According to SCAN+rVV10, Cu3Au-type Mn3Ge (-2.4% uniaxial strain along [001]) has a volume of 12.1 Å³ per atom.
According to DFT-HSE06, PbRuTeO6 (P312, no. 149) has a volume of 14.3 Å³ per atom.
At the SevenNet-0 (machine-learned potential) level, Sc2S2O6ClF (Pm, no. 6) shows a volume of 16.5 Å³ per atom.
At the PET-OMAD-S (machine-learned potential) level, BaCaCdAg (Amm2, no. 38) shows a volume of 32.1 Å³ per atom.
According to DFT (LDA), MgCd2S3 (Immm, no. 71) has a volume of 18.9 Å³ per atom.
At the PET-OMAD-S (machine-learned potential) level, hexagonal La2O3 (P-3m1, no. 164) (remark: doubtful: it relaxed to a cell whose proportions differ from the given one's by over 8%) shows a volume of 15.8 Å³ per atom. When La2O3 (Ia-3) is measured, the volume is 18.62 Å³/atom (diffraction).
According to DFT-PBEsol, HgSb2 (I4122, no. 98) has a volume of 30.9 Å³ per atom.
According to DFT-r2SCAN, Ni2VPO7 (Cm) has a volume of 11.0 Å³ per atom.
At the vdW-DF-cx level, ordered MgSe0.5Te0.5 (R3m, no. 160) (-2.4% biaxial strain in the (0001) plane) shows a volume of 29.7 Å³ per atom.
At the DFT-r2SCAN level, CsNaGe2H6 (Pm) shows a volume of 20.0 Å³ per atom.
According to DFT-HSE06, In3AlP3Sb (Cm, no. 8) has a volume of 26.3 Å³ per atom.
At the PET-MAD-S 1.6 (machine-learned potential) level, scheelite SrWO4 (I41/a) (+1.6% uniaxial strain along [110]) shows a volume of 14.7 Å³ per atom.
According to DFT-HSE06, Sr2Au2Sn (C2/m) has a volume of 27.6 Å³ per atom.
At the DFT-r2SCAN level, MoAs2 (C2/m, no. 12) (-1.6% biaxial strain in the (001) plane) shows a volume of 16.6 Å³ per atom. As measured, unstrained MoAs2 (C2) has a volume of 16.77 Å³/atom (diffraction).
According to HISS, Cu2ZrS3 (C2/m, no. 12) has a volume of 19.3 Å³ per atom.
At the PET-OMAD-S (machine-learned potential) level, ordered Ge0.4Sn0.6 (R3m, no. 160) (+3% biaxial strain in the (0001) plane) shows a volume of 31.0 Å³ per atom.
According to DFT-r2SCAN, AlB2-type CaSi2 (at 2.5 GPa) has a volume of 19.6 Å³ per atom. Experimentally, CaSi2 (P-3m1) at ambient pressure has a volume of 22.25 Å³/atom (diffraction).
According to DFT-r2SCAN, GeSi2 (Imma, no. 74) (+1% uniaxial strain along [010]) has a volume of 21.0 Å³ per atom.
At the DFT-PBEsol level, VCrNi8 (P4/m, no. 83) shows a volume of 10.6 Å³ per atom.
According to DFT-r2SCAN, MgSnSe2 (P3m1) has a volume of 28.1 Å³ per atom.
At the DFT-HSE06 level, InAu2Al (P4/mmm) shows a volume of 18.7 Å³ per atom.
At the B1WC level, wurtzite CdTe shows a volume of 33.9 Å³ per atom. When CdTe (F-43m) is measured, the volume is 34.01 Å³/atom (diffraction).
According to DFT-r2SCAN, Ba3CdO4 (Cmmm) has a volume of 19.5 Å³ per atom.
According to DFT-PBEsol, In2AlP2As (I-4m2, no. 119) has a volume of 24.4 Å³ per atom.